DFT results

LiSiSe2 (space group P-1); DFT (r2SCAN); V/N 22.7 Å3/atom
Cu(VO)2(PO4)2 (space group P21/c, No. 14); r2SCAN+U; V/N 11.4 Å3/atom
Tl2InGaBr4 (space group P2/m, No. 10); r2SCAN+rVV10; V/N 34.2 Å3/atom
Mg2Pd4Cu2B (space group I4/mmm); DFT (r2SCAN); V/N 13.8 Å3/atom
Cs3Ca2CdF9 (space group P-3m1); DFT (r2SCAN); V/N 18.3 Å3/atom
KTlBeBr4 (space group P21/m, No. 11); r2SCAN+rVV10; V/N 29.6 Å3/atom
PuPt2Si2 (space group P4/nmm); DFT (r2SCAN); V/N 17.5 Å3/atom
Ba2Mg6Au3 (space group P-62m, No. 189); DFT (r2SCAN); V/N 26.6 Å3/atom
Rb4NaZn3F12 (space group Im-3m, No. 229); DFT (r2SCAN); V/N 14.3 Å3/atom
ScRuRhGa (space group F-43m, No. 216); DFT (r2SCAN); V/N 14.8 Å3/atom
CeIr5 (space group P6/mmm, No. 191); DFT (r2SCAN); V/N 17.3 Å3/atom; vs measured: volume 17.43 Å³/atom (diffraction)
TaNb3Mo4 (space group Pmmm, No. 47); DFT (r2SCAN); V/N 16.6 Å3/atom